formula	symmetry	case	method	remark	result	experiment
As4In5Sb	R3m	at a pressure of 2 GPa	GFN1-xTB (tight binding)	-	mean atomic volume 28 Å³ per atom	-
MoSe3TeV	P3m1	-	r²SCAN+rVV10	-	density 6.497 g cm⁻³; mean NN distance 2.548 Å; unit-cell edge length a 3.388 Å; unit-cell parameter c 13.15 Å; V-site bond length averaged over the 6 nearest neighbours 2.506 Å	-
BaSr4Te5	I4/mmm	-	MACE-MPA-0 (machine-learned potential)	-	G_VRH 21.10 GPa; polycrystalline Young's modulus (Hill) 52.23 GPa; c11 59.53 GPa; c12 28.77 GPa; c13 11.08 GPa; c33 77.72 GPa	-
C5Si2Ta2Ti	P3m1	(11-20) in-plane biaxial strain of -4.5%	DFT-PBEsol	without LO-TO splitting	highest optical phonon frequency at Γ 812 cm⁻¹	-
BaGa2Se4	Cccm	-	BEEF-vdW	-	E_form -1.1 eV per atom	-
AlBN2	Pmn21	-	DFT (r2SCAN)	without LO-TO splitting	highest optical phonon frequency at Γ 996 cm⁻¹	-
Al2C4Ti3W3	P-3m1	-	DFT-PBEsol	-	DOS near EF (about ±0.4 eV) 0.419 states/eV per atom; G_VRH 134.1 GPa; polycrystalline Young's modulus (Hill) 331.0 GPa; c11 382.8 GPa; c12 130.0 GPa; c13 122.2 GPa	-
arsenopyrite-type AsFeTe	-	-	DFT (LDA)	-	theoretical smallest direct gap 0.789 eV	-
Ca2La2Ru	P4/mmm	-	PBEsol+DMFT	-	maximum PM-phase persistent d-shell moment 0.033 μB; maximum instantaneous local moment of a d shell 1.404 μB; quasiparticle mass renormalization 1.020	-
Cl4MoOTl	C2	(100) in-plane biaxial strain of -1.5%	r²SCAN+rVV10	-	unit-cell edge length a 11.93 Å; b 3.981 Å; unit-cell parameter c 7.223 Å; density 4.682 g cm⁻³; mean NN distance 2.285 Å; d_min(O–first shell) 1.694 Å	-
MgBeSn2As4	I-4	-	DFT (r2SCAN)	-	Debye characteristic temperature from elastic data 300.4 K	-
AgCu2Ir	Pmmm	-	rev-vdW-DF2	-	mean atomic volume 14 Å³ per atom	-
BiS2SbTe	Cm	-	GAM	doubtful: it includes the strain energy of another functional's geometry	ΔE_mix vs. R3m Bi2S2Te and R3m Sb2S2Te -1.455 meV per atom	-
N2OZr2	I4/mmm	-	DFT (r2SCAN)	-	E_form -2.4 eV per atom	-
Be2Cd2HgS6Zn	Cm	shear strain of +1.5% between the [100] and [010] directions	hybrid DFT (HSE06)	-	theoretical band gap 2.4 eV	-
CaBiTe3	C2/m	-	vdW-DF3-opt2	-	mean atomic volume 40 Å³ per atom	-
InSr4Zn	P4/mmm	uniaxial strain ε = -2.4% along [001]	hybrid DFT (HSE06)	-	lowest ω_opt(Γ) (< 0 if imaginary) 36.89 cm⁻¹	-
cubic F3Sc	-	-	DFT-PBEsol	-	mean atomic volume 16 Å³ per atom	volume = 16.15 Å³/atom (300 K, diffraction)
F6FeSn	R-3	-	DFT-PBEsol	-	net magnetization 0.5 μB per atom	-
As2BiGa4P	I-4	(110) in-plane biaxial strain of +1.6%	GFN1-xTB (tight binding)	without LO-TO splitting	highest optical phonon frequency at Γ 251 cm⁻¹	-
C2O2RbS4Sc	P-1	-	DFT-PBEsol	-	average electron effective mass 0.97 m_0	-
Pb2S5SeZr	P3m1	-	r²SCAN+D3(BJ)	-	mean atomic volume 24 Å³ per atom	-
In2Mn	P4/mmm	-	hybrid DFT (HSE06)	-	theoretical band gap 0.0 eV	-
AlAsBiIn	P2221	-	DFT (r2SCAN)	-	lowest ω_opt(Γ) (< 0 if imaginary) 33.87 cm⁻¹	-
F4Tl2V	I4/mmm	-	DFT (r2SCAN)	-	E_form -2.4 eV per atom	-
GeN4SiSn	Imma	-	PET-OMat-S (machine-learned potential)	-	Debye characteristic temperature from elastic data 763.5 K	-
Ag2Au2SeTe	Cmm2	-	DFT (LDA)	-	mean atomic volume 23 Å³ per atom	-
Cu6GePd	P-6m2	-	DFT-PBEsol	without LO-TO splitting	highest optical phonon frequency at Γ 250 cm⁻¹	-
Ga2Se2Te	I41md	uniaxial strain ε = -2% along [001]	DFT (r2SCAN)	without LO-TO splitting	highest optical phonon frequency at Γ 286 cm⁻¹	-
AsGa3InSb3	R3m	-	DFT-PBEsol	-	lowest ω_opt(Γ) (< 0 if imaginary) 30.64 cm⁻¹	-
K2NaLiZn2Te4	C222	-	PET-OMat-S (machine-learned potential)	-	E_form -0.8 eV per atom	-
lime (CaO)	-	-	DFT-PBEsol	without LO-TO splitting	highest optical phonon frequency at Γ 277 cm⁻¹	highest zone-centre phonon = 311 cm⁻¹